Ca6PtAg [Amm2] by r2SCAN → V_zz at the Pt nucleus 7.70 ×10²¹ V/m², EFG asymmetry parameter η at the Pt site 0.05
lacunar spinel GaV4Se8 [F-43m] by r²SCAN0 → E_form -1.21 eV per atom
Zr2At3Br3 [P-62m] by r²SCAN+rVV10 shifted to the HSE06 gap → optical absorption coefficient for vertical transitions at a wavelength of 589 nm 19 per μm
BaCuTeF [P4/nmm], geometry optimized with r2SCAN by G₀W₀@PBE → calculated direct gap E_g^dir 2.09 eV [expt.: band gap = 2.3 eV]
tetragonal scheelite BiVO4, Vac_Bi defect by r²SCAN with HSE06 band edges → number of unpaired electrons per defect of charge +1 2
SrFe3Si2 [P63/mmc] by r²SCAN + spin-orbit coupling → m_orb(Sr) for M ∥ c -0.001 μ_B, m_orb(Si) for M ∥ c -0.002 μ_B, orbital moment of Sr for a-axis magnetisation -0.004 μ_B, orbital moment of Si for a-axis magnetisation 0.000 μ_B
K2AuNbSe4 [Fddd] by r²SCAN+rVV10 → Au quadrupolar coupling constant C_Q (absolute value) 175 MHz, position of the highest-frequency peak in the gold NQR spectrum 87.9 MHz
NaVO2F2 [P21], Cl on O's site, site 2a at 0.22 0.04 0.56 by r²SCAN with HSE06 band edges (remark: further charges may be stable) → classical NMP hole-capture barrier (initial charge state 0) 1.02 eV
Mo2C (101)/RuAl (110) interface by r²SCAN+rVV10 → ideal work of separation 4.06 J/m2, adhesion energy W_ad (capped at twice the metal's surface energy) 4.06 J/m2, contact angle 60 deg
Cu3VO6 [Cmc21], at 300 kelvin by r2SCAN → phonon frequency below which 90% of the heat is carried for a grain size of 100 nm 259 cm⁻¹
TaNi12Ga3 [P4/mmm] by r²SCAN + spin-orbit coupling → magnetocrystalline anisotropy coefficient 0.18 MJ/m³, magnetic anisotropy ΔE 0.041 meV per magnetic atom
Ba6IrS2I3 [C2/m] by r²SCAN+rVV10 → average volume per atom 38.1 Å³ per atom